La3P2 (R-3m) by r2SCAN meta-GGA -> density of states within about 0.2 eV of the Fermi energy 0.900 states/eV per atom
Mg₃HgSe₄ (No. 215), Ga replacing Hg, 1 in 4 by DFT-LDA (remark: doubtful: it includes the strain energy of another functional's geometry) -> substitutional energy 0.17 eV
MgAg₃ (No. 12), neutral Mg-on-Ag antisite defect (site 3 of 3), 32-atom cell, Ag-rich by r²SCAN+SOC (remark: doubtful: it includes the strain energy of another functional's geometry) -> energy of formation 0.43 eV
SrPO₃F (strontium monofluorophosphate) (No. 14), S replacing F, 1 in 4 by r²SCANh -> computed maximum gap around the Fermi energy 4.334 eV, computed HOMO-LUMO energy gap ΔEHL 1.995 eV, total spin moment per cell 1 μ_B, highest spin moment of any atom 0.511 μ_B
Ba₂ZnNAs(010) (No. 11), 8.3 Å film by r2SCAN meta-GGA -> E_vac − E_VBM 2.93 eV
C40 molybdenum disilicide by HSE03 -> median of the optical transition energies 3.718 eV
NbNi₂(001) (No. 63), 11.0 Å film by vdW-DF3-opt1 (remark: doubtful: it includes the strain energy of another functional's geometry) -> specific surface energy 2.25 J/m2
Sc₂ZrAl₅(100) (No. 139), 6.1 Å film by mBEEF -> density of states within about 0.2 eV of the Fermi energy 0.641 states/eV per atom
WMoTe4, Cr substituting for W in a sheet, 1 in 6 by HSE06 hybrid DFT -> computed maximum gap around the Fermi energy 1.289 eV, computed HOMO-LUMO energy gap ΔEHL 1.289 eV
ScInCrF₆(100) (No. 5), 5.8 Å film by DFT (PBEsol) -> total magnetic moment per atom 0.44 μB/atom
RuOsPO₅ (No. 15) by DFT (PBEsol) -> volume per atom 11.4 A^3/atom
YCuAs2 (C2/m), neutral O interstitial, 32-atom cell by r2SCAN meta-GGA -> largest displacement of a host atom 0.667 Å
InGaS₃ (No. 36), ultrathin sheet, 2 layers by PBEsol+D3(BJ) -> computed direct gap Eg,dir 2.050 eV [experimental value: bulk InGaS3 (P61): band gap = 2.73 eV (imaging spectroscopic ellipsometry)]
SrCoAsO₆ (No. 149) by HSE06 hybrid DFT -> total magnetic moment per atom 0.22 μB/atom
CaCrF₆ (No. 148), Zn replacing Ca, 1 in 4 by HSE06 hybrid DFT (remark: doubtful) -> computed maximum gap around the Fermi energy 3.094 eV
CdZn₂Se₃ (No. 119), neutral Cd self-interstitial, 30-atom cell by DFT (PBEsol) -> computed HOMO-LUMO energy gap ΔEHL 0.589 eV